DFT results

Task: estimate the PBE0@PBE result for orthorhombic perovskite lanthanum indate (ε_biax = -1% in the (001) plane).
Answer: calculated direct gap Eg,dir 4.843 eV

Q: What does HSE06@PBE give for TaNbO5 [Pmm2]?
A: The calculated direct gap Eg,dir is 4.620 eV.

In the lab, unstrained CaIrO3 (Cmcm) shows a volume of 11.31 Å³/atom (205 K, diffraction).
Q: What does DFT (PBEsol) give for orthorhombic calcium iridate (CaIrO₃) [Cmcm, #63] (ε_biax = -0.8% in the (001) plane)?
A: The volume is 11.0 Å^3/atom.

Q: What does DFT (PBE) give for monoclinic WSMoO₉ [P2/m, #10] (remark: doubtful)?
A: The density of states within about 0.4 eV of the Fermi energy is 0.219 states/eV per atom.

Q: What does PET-OMat-S (machine-learned potential) give for orthorhombic lithium iron nitride (Li₃FeN₂) [Ibam, #72] (-0.5% [010] uniaxial strain)?
A: The elastic strain energy is 0.154 meV atom⁻¹ and the σ (uniaxial, tension positive) is -1.080 GPa.

Q: What does DFT (PBEsol) give for tetragonal CrFe₂Co [I4/mmm, #139] (remark: doubtful)?
A: The mass density is 8.905 g cm⁻³, the ⟨dNN⟩ is 2.443 angstrom, the unit cell dimension a is 3.456 angstrom, the cell parameter along the c axis is 6.953 angstrom and the average distance from the Cr site to its 8 nearest neighbors is 2.447 angstrom.

Measurements on unstrained CrN (Fm-3m) find a volume of 8.92 Å³/atom (diffraction).
Task: estimate the PET-OMAD-S (machine-learned potential) result for hexagonal chromium nitride (CrN) [P6̄m2, #187] (ε_biax = +1.2% in the (112̄0) plane).
Answer: volume 7.9 Å^3/atom

Q: What does PET-MAD-S 1.6 (machine-learned potential) give for tetragonal HfZr₂TiO₈ [I4̄2m, #121] (-0.8% [001] uniaxial strain)?
A: The volume is 10.9 Å^3/atom.

Q: What does PET-MAD-S 1.6 (machine-learned potential) give for orthorhombic ThVB₄ [Cmmm, #65]?
A: The min. optical phonon freq. at Γ (imag. as negative) is 127.9 cm⁻¹.

Experiment gives unstrained HfO2 (phase not stated) a density of 10.2 g/cm³.
Q: What does DFT (PBEsol) give for tetragonal hafnium oxide (ε_biax = -2% in the (110) plane)?
A: The unit cell dimension a is 3.531 angstrom, the cell parameter along the c axis is 5.028 angstrom, the mass density is 11.15 g cm⁻³, the ⟨dNN⟩ is 2.058 angstrom, the d_min(Hf–first shell) is 2.058 angstrom and the longest Hf–X distance (X = first-shell neighbor) is 2.058 angstrom.

Q: What does HSE06@PBE give for tetragonal K₂SrH₂Br₂ [P4/mmm, #123]?
A: The calculated Eg is 4.03 eV.

Experimentally, NaBe2BO3F2 (C2) has a volume of 10.66 Å³/atom (diffraction).
Task: estimate the DFT (PBE) result for rhombohedral NaBe₂BO₃F₂ [R32, #155].
Answer: volume 11.1 Å^3/atom